In2GaAlTe4 (100) (space group C2, monoclinic) (7.0 Å film) was studied in HISS, where its ionization potential equals 5.7 eV.

Pd3AgHg3 (space group C2/m) was studied in PBEsol, where its V/N equals 17 Å^3/atom.

In experiments on undoped Cu2ZnSiSe4 (wurtz-stannite, Pmn21), the band gap is 2.2 eV (indirect, E parallel to c, extrapolated to 0 K). Within CAM-B3LYP, In substituting for Zn in Cu2ZnSiSe4 (space group I-42m) (1 in 4) is found to have a theoretical largest Eg near the Fermi energy of 1.533 eV and a theoretical gap between the highest occupied and lowest unoccupied levels of 0.000 eV.

Li substituting for Mg (next to 1 Cu, 9 Mg and 2 Y) in Mg11YCu (space group C2/m) (4.55% Li) was studied in r2SCAN+D3(BJ)-ATM, where its density of states within about 0.4 eV of the Fermi energy equals 0.418 states/eV per atom.

Within PBEsol, the (100) surface of Pt2AgZn2 (space group P4/mbm) (3.7 Å film) is found to have a density of states within about 0.2 eV of the Fermi energy of 0.373 states/eV per atom.

Within AM05, Re_Si (site 1 of 5) in SiC (space group P3m1, trigonal) (1 in 20) (remark: doubtful: it includes the strain energy of another functional's geometry) is found to have a ΔE_sub of 4.7 eV.

Within PBEsol0, Se_I in CsH2SI (space group P21/m, monoclinic) (1 in 6) is found to have a theoretical largest Eg near the Fermi energy of 2.400 eV, a theoretical gap between the highest occupied and lowest unoccupied levels of 2.252 eV, a total magnetization of the cell of 1 Bohr magnetons and a largest single-site spin moment (m_max) of 0.514 Bohr magnetons.

PbSnSSe (010) (space group Cm, monoclinic) (10.6 Å film) was studied in HSE06, where its theoretical minimum direct band gap equals 1.529 eV.

In_Sn in Nb4SnC2P (space group P-6m2, hexagonal) (1 in 4) was studied in r2SCAN+SOC, where its density of states within about 0.4 eV of the Fermi energy equals 0.412 states/eV per atom.

Measurements on undoped MoO3 (orthorhombic, Pnma) find a band gap of 3.03 eV (powder, UV-vis diffuse reflectance). Within r2SCAN, Rh substituting for Mo (site 2 of 2) in β′-MoO3 (space group P21/c) (1 in 8) is found to have a theoretical largest Eg near the Fermi energy of 0.683 eV and a theoretical gap between the highest occupied and lowest unoccupied levels of 0.683 eV.

Within r2SCAN+D3(BJ)-ATM, Sc4In2O (space group I4/mmm, tetragonal) is found to have an E_form of -1.3 eV atom⁻¹.

Within r2SCAN, TiVMoCo (110) (space group P4mm, tetragonal) (4.3 Å film) is found to have a surface energy σ of 2.4 J/m2.